Calculated properties

When Cs3AgBr2 (space group I4/mmm, no. 139) is calculated with PBEsol, the formation enthalpy is -1.17 eV per atom.
When MgCd3O4 (space group P-43m, no. 215) ([110] axis strained uniaxially by +1.5%) is calculated with LDA, the energy difference ΔE with respect to the unstrained lattice is 0.593 meV/atom and the uniaxial stress (+ tensile, − compressive) is 0.893 GPa.
We ran PBEsol on AuCu5 (space group P-62m, no. 189) (in the AuZn5 lattice) (remark: without LO-TO splitting) and found that its maximum zone-center phonon frequency (no LO-TO splitting) is 161 cm⁻¹.
We ran SCAN on BaSiN2 (space group I-42d, no. 122) and found that its calculated smallest valence-to-conduction band gap at the same k-point is 2.904 eV. In experiments on BaSiN2 (Cmce), the optical gap is 4.1 eV (roughly, at an unstated temperature).